* MnAmSbO6 (P-31c): HSE06 hybrid DFT computed energy band gap 2.30 eV
* BaAu2GeSeS3 (P1): HSE06 hybrid DFT computed energy band gap 1.49 eV
* Na3AcO3 (Pm-3m): r2SCAN meta-GGA computed energy band gap 0.80 eV
* ZrF4 (C2/c): HSE06 hybrid DFT computed energy band gap 7.05 eV
* Sb4As3 (R-3m): HSE06 hybrid DFT computed energy band gap 0.00 eV
* V3P2 (Pnma): r2SCAN meta-GGA computed energy band gap 0.00 eV
* Sr2YTcO6 (P21/c): HSE06 hybrid DFT computed energy band gap 1.44 eV
* K2PbThS4 (P2/m): r2SCAN+rVV10 computed energy band gap 2.12 eV
* Y6C3TeS2 (C2/m): HSE06 hybrid DFT computed energy band gap 0.16 eV
* KCd(CO3)F (P-6c2): HSE06 hybrid DFT computed energy band gap 4.92 eV [measured: KCd(CO3)F (P-6m2): optical gap = 5.11 eV (powder, diffuse reflectance)]
* Sr4P2Se (Fd-3m): HSE06 hybrid DFT computed energy band gap 1.82 eV
* Mg2FeO2(BO3) ludwigite: HSE06 hybrid DFT computed energy band gap 3.02 eV
* Ca2Sb2O6(O2) (P-1): HSE06 hybrid DFT computed energy band gap 4.54 eV
* Pd5Cu2Si (Pbam): r2SCAN meta-GGA computed energy band gap 0.00 eV
* NaCeO2 (I41/amd): HSE06 hybrid DFT computed energy band gap 2.56 eV
* Na4NiF6 (R-3c): HSE06 hybrid DFT computed energy band gap 6.44 eV
* CaAl2Se4 (I422): HSE06 hybrid DFT computed energy band gap 3.74 eV
* C4H5FO2 (P21/c): HSE06 hybrid DFT computed energy band gap 4.67 eV
* ScHf5Ru4 (P4/mmm): r2SCAN meta-GGA computed energy band gap 0.00 eV
* Pm6UO12 (R-3): r2SCAN meta-GGA (remark: 4f levels left out) computed energy band gap 2.02 eV
* Y2SnI2 (R-3m): HSE06 hybrid DFT computed energy band gap 0.31 eV
* Rb2MnSnI6 (R-3): HSE06 hybrid DFT computed energy band gap 2.43 eV
* Ra2CeReO6 (Fm-3m): HSE06 hybrid DFT computed energy band gap 1.26 eV
* SrZnNi2F8 (Cmmm): HSE06 hybrid DFT computed energy band gap 6.24 eV
* K3SbSe4 (R3c): HSE06 hybrid DFT computed energy band gap 2.39 eV
* AlHf4N3 (P63/mmc): HSE06 hybrid DFT computed energy band gap 0.00 eV
* Na5AuO2Se (P4/mmm): r2SCAN meta-GGA computed energy band gap 2.10 eV
* Tl5BiSe4 (C2/m): r2SCAN+rVV10 computed energy band gap 0.46 eV
* ZnIn2Cl2F2 (C2/m): HSE06 hybrid DFT computed energy band gap 2.09 eV
* SrAgIn2 (R-3m): r2SCAN meta-GGA computed energy band gap 0.00 eV
* NaLi6BiO6 (R-3m): HSE06 hybrid DFT computed energy band gap 3.05 eV
* GaAl2As3 (Cc): GW (G0W0 from r2SCAN) computed energy band gap 2.39 eV